{"compound": "crystalline borazine (BNH2)", "method": "non-SCC DFTB+LJ (tight binding)", "calculated minimum direct band gap [eV]": 6.008}
{"compound": "TeAsI", "space_group": "P21/m", "system": "+2.4% (100) biaxial strain, out-of-plane dimension fixed", "method": "HLE16", "calculated minimum direct band gap [eV]": 1.252}
{"compound": "Hf3ZrO8", "space_group": "Amm2", "system": "(001)-plane biaxial strain: +3%", "method": "optB88-vdW", "calculated minimum direct band gap [eV]": 3.931}
{"compound": "Mg3Si2GeP6", "space_group": "C2", "method": "r²SCANh", "calculated minimum direct band gap [eV]": 1.384}
{"compound": "NiZnC6N6", "space_group": "Fm-3m", "method": "r2SCAN", "calculated minimum direct band gap [eV]": 3.503}
{"compound": "BaPd2S4", "space_group": "P21/m", "system": "(001)-plane biaxial strain: +1.6%", "method": "evGW0@PBEsol", "calculated minimum direct band gap [eV]": 1.899}
{"compound": "SrMg2Sb2O8", "space_group": "R-3", "system": "(0001)-plane biaxial strain: +2.25%", "method": "WC", "calculated minimum direct band gap [eV]": 2.084}
{"compound": "ScGaAl2O6", "space_group": "P-3m1", "system": "-3% [0001] uniaxial strain", "method": "GLLB-SC", "calculated minimum direct band gap [eV]": 5.887}
{"compound": "SrClI", "space_group": "C2/m", "method": "HSE06+D3(BJ)", "calculated minimum direct band gap [eV]": 5.524, "orientationally averaged effective hole mass (harmonic average) [m_e]": 1.647}
{"compound": "stannite CZTSe", "system": "applied [110]–[001] shear of +6.75%", "method": "B3PW91", "remark": "doubtful: the step to a band edge, which was taken from another method's bands, may not hold here", "calculated minimum direct band gap [eV]": 0.768, "lab value": "unstrained Cu2ZnSnSe4 (kesterite, I-4): band gap 1.0 eV (approximate value)"}
{"compound": "Rb2K2AgAuAs2", "space_group": "Pm", "method": "revM11", "calculated minimum direct band gap [eV]": 5.850}
{"compound": "Sn3Si3N8", "space_group": "C2", "system": "+0.5% [001] uniaxial strain", "method": "HSE06", "calculated minimum direct band gap [eV]": 2.950, "E_strain [meV/atom]": 0.159, "uniaxial normal stress (compression negative) [GPa]": 0.880}
{"compound": "C12H10Cl2HgN2O4", "space_group": "P-1", "method": "r²SCAN+D3(BJ)", "calculated minimum direct band gap [eV]": 2.490}
{"compound": "La2PbSnO6", "space_group": "R3", "method": "r²SCANh", "calculated minimum direct band gap [eV]": 3.993, "median optical transition energy [eV]": 8.301}
{"compound": "Ba3CaHf2Se8", "space_group": "P-3m1", "method": "HSE06", "calculated minimum direct band gap [eV]": 2.586, "orientationally averaged effective hole mass (harmonic average) [m_e]": 0.738}
{"compound": "CdI2-type silicon disulfide", "method": "B1WC", "calculated minimum direct band gap [eV]": 2.923, "median optical transition energy [eV]": 7.520}
{"compound": "HfTeHI", "space_group": "R3m", "system": "+6.75% shear strain between [1-100] and [0001]", "method": "rVV10", "calculated minimum direct band gap [eV]": 1.849}
{"compound": "palmierite-type Ba3Nb2O8", "system": "pressurized to 3 GPa", "method": "r2SCAN", "calculated minimum direct band gap [eV]": 5.507}
{"compound": "Cu2ZnCdGa2S6", "space_group": "P1", "method": "evGW0@PBEsol", "calculated minimum direct band gap [eV]": 1.302}
{"compound": "ZrTeS4", "space_group": "P2/m", "method": "MN12-SX", "calculated minimum direct band gap [eV]": 1.610}
{"compound": "C26H8Br2F14N2O4", "space_group": "P-1", "method": "OFR2", "calculated minimum direct band gap [eV]": 1.833}
{"compound": "titania", "space_group": "P6222", "method": "evGW0@r²SCAN", "calculated minimum direct band gap [eV]": 6.543, "lab value": "TiO2 (anatase, I41/amd): smallest direct gap 3.5 eV"}
{"compound": "Rb2K2ZnP2", "space_group": "R-3m", "system": "uniaxial strain ∥ [1-100]: +3.6%, transverse dimensions constant", "method": "HSE06", "calculated minimum direct band gap [eV]": 1.523, "E_strain [meV/atom]": 3.791, "uniaxial normal stress (compression negative) [GPa]": 0.894}
{"compound": "HfSi5N8", "space_group": "I-4", "system": "(001)-plane biaxial strain: +1%", "method": "evGW0@r²SCAN", "calculated minimum direct band gap [eV]": 5.136}
{"compound": "MgZnO2", "space_group": "Cm", "method": "HSE06@PBE", "calculated minimum direct band gap [eV]": 3.649, "lab value": "MgZnO2 (alloy, P63mc): band gap 4.5 eV (film)"}
{"compound": "BaSrSc4O8", "space_group": "P-31m", "method": "LDA", "calculated minimum direct band gap [eV]": 4.229}
{"compound": "Mo3S2Se2Te2", "space_group": "P3m1", "method": "optB88-vdW", "remark": "doubtful: the gap is so narrow that the bands may be crossed or inverted", "calculated minimum direct band gap [eV]": 0.328}
{"compound": "AlAu3O6", "space_group": "C2/m", "system": "+0.5% uniaxial strain along [010]", "method": "HSE06", "calculated minimum direct band gap [eV]": 2.699, "E_strain [meV/atom]": 0.235, "uniaxial normal stress (compression negative) [GPa]": 1.306}
{"compound": "Cu2SiSe2S", "space_group": "Cmc21", "method": "RS-DDH", "calculated minimum direct band gap [eV]": 1.827}
{"compound": "ScIn3C3", "space_group": "P63/mmc", "method": "evGW0@r²SCAN", "calculated minimum direct band gap [eV]": 0.882}
{"compound": "InB3N2P2", "system": "2D sheet", "method": "N12-SX", "calculated minimum direct band gap [eV]": 2.623}
{"compound": "In2TiF6", "space_group": "P-3m1", "method": "N12-SX", "calculated minimum direct band gap [eV]": 3.918}